DFT results

RbWBr6 [R-3m, No. 166] by GGA-PBEsol (remark: doubtful: a missing or small moment may come from starting with too little spin, or none) -> DOS within ~0.4 eV of E_F 0.822 states/eV per atom
ZnHg2In3P3S3 [Cm] by HSE -> formation enthalpy -0.40 eV per atom
Mg4As3P5 [P1, No. 1] by r²SCAN -> transverse acoustic velocity v_T in polycrystalline form 2.911 km/s, Debye temperature from elastic wave velocities 334.4 K
TiRh2Al3 [P4/mmm, No. 123], (110)-oriented surface, film 6.2 angstroms in thickness by HSE -> work function Φ 4.40 eV
In4AlN5 [I-4m2, No. 119], (100)-oriented surface, film 5.1 angstroms in thickness by HSE12 (remark: doubtful: the cells may differ in a second way, such as a distortion that only some of them made, so their differences needn't come from the stated change) -> valence band maximum below the vacuum level 5.76 eV
MnNi3 [P6_3/mmc, No. 194] by HISS -> magnetic moment per atom 1.53 μ_B/atom; vs measured: MnNi3 (Cu3Au type, Pm-3m): saturation moment per atom 1.1 μB (0 K, ordered)
Cu2SiS3 [Cmc21], Ga substituting for Cu, 1 in 12 by MN12-SX -> calculated largest energy gap near the Fermi level 1.811 eV, calculated energy separation between the highest filled and lowest empty states 1.811 eV; vs measured: undoped Cu2SiS3 (Cc): band gap 2.56 eV (powder)
Sc6RuP2 [P-62m, No. 189], (10-10)-oriented surface, film 6.2 angstroms in thickness by r²SCAN -> work function Φ 3.00 eV